DFT results

hybrid DFT (HSE06) predicts that rhombohedral antimony(III) selenide (Sb₂Se₃) (space group R3̄m) (2 GPa) has a computed electronic band gap of 0.00 eV. Measurements on Sb2Se3 (phase not stated) at ambient pressure find a band gap of 1.2 eV (direct, approximate).

r2SCAN+D3(BJ) gives Sc2S2Se (space group R-3m) a computed electronic band gap of 2.10 eV.

DFT (PBEsol) predicts that trigonal RbLiPtF₆ (space group P3̄1c) has a computed electronic band gap of 2.78 eV.

PBEsol+DMFT gives tetragonal Cu₂GaTiS₄ (space group I4̄) a computed electronic band gap of 0.00 eV.

r2SCAN+rVV10 predicts that tetragonal Zr₂IrCo₃Si₄ (space group P4̄m2) has a computed electronic band gap of 0.00 eV.

hybrid DFT (HSE06) predicts that Sc4CSeS2 (space group P-1) (-1.2% biaxial strain in the (001) plane) has a computed electronic band gap of 0.00 eV.

HSE06+D3(BJ) predicts that rhombohedral Bi₃Se₄ (space group R3̄m) has a computed electronic band gap of 0.00 eV.

SCAN predicts that cubic caesium hexachloroniobate(V) (CsNbCl₆) (space group F4̄3m) has a computed electronic band gap of 2.56 eV.

DFT (PBEsol) gives tetragonal CdIn₈ (space group I4/mmm) a computed electronic band gap of 0.00 eV.

DFT (PBEsol) gives beta-W-type Nb₃In (+1% (001) biaxial strain) a computed electronic band gap of 0.00 eV. As measured, unstrained Nb3In (Pm-3n) has a band gap of 0 eV (a metal, no gap).

hybrid DFT (HSE06) gives orthorhombic Sc₃S₄ (space group Cmmm) a computed electronic band gap of 0.00 eV.

rVV10 gives Kr (space group R-3m) a computed electronic band gap of 6.76 eV. Experiment gives Kr (Fm-3m) a band gap of 11.6 eV (exciton series limit in absorption and reflection).